crystal  space group  method  remark  result  expt.
BaV₆O₁₁  P6₃/mmc, hexagonal  PBEsol  in the listed cell's axes, as a mean over any domains of the calculated P6_3mc structure  C11 364 GPa; C12 161 GPa; C13 134 GPa; C33 243 GPa; C44 94.2 GPa; C66 102 GPa  -
chalcopyrite CuGaTe₂  -  rVV10  -  C33 65.6 GPa; C44 30.9 GPa; C66 31.5 GPa  -
Fe₃Al₂Si₃O₁₂ garnet  -  r²SCAN  -  energy required to separate the solid into free neutral atoms 6.01 eV per atom  -
hexagonal WC  -  PBE+D3  -  longitudinal sound speed 7.11 km s⁻¹; transverse sound velocity v_t 4.33 km s⁻¹; Debye temperature 651 K  longitudinal speed of sound = 6655 m/s, transverse speed of sound = 4.3 km/s (ceramic, hot-pressed, 2.8 wt% W2C, about 1% porosity), Debye temperature = 493 K (hexagonal, calorimetric, computed per mole of metal atoms only, low-temperature specific heat)
Y3Ga5O12  Ia-3d  revPBE+D3  -  static dielectric constant κ 13.5  static permittivity = 11.56 (ceramic, microwave frequency)
MgO  Fm3̄m, cubic  HSE06+D3  -  calculated smallest valence-to-conduction band separation at the same k-point 6.96 eV  band gap = 8.0 eV (rock-salt, approximate value)
Cu₃SbSe₃  Pnma, orthorhombic  r²SCAN  -  atomic volume 20.8 A^3/atom  volume = 20.70 Å³/atom (diffraction)
Ba2ZnSi2O7  C2/c  r²SCAN  -  static dielectric constant κ 9.0  static permittivity = 8.09 (polycrystal, microwave measurement at 12.5 GHz)